Ba3Cu2O4Cl2 (Pmma): calculated and measured properties

Density
- calculated, r2SCAN+U: 5.35 g/cm³
- calculated, r2SCAN: 5.35 g/cm³
- expt.: 5.38 g/cm³ (single crystal, 293 K, X-ray density, single-crystal X-ray diffraction)

Curie-Weiss temperature
- calculated, r2SCAN+U: 63 K
- expt.: 21 K (single crystal, same for all three axes within error, magnetic susceptibility)

Néel temperature
- calculated, r2SCAN+U: 18 K
- expt.: 20 K (roughly, by magnetisation measurements)

Volume
- calculated, r2SCAN: 19.02 Å³/atom
- calculated, r2SCAN+U: 19.03 Å³/atom
- expt.: 18.88 Å³/atom (diffraction)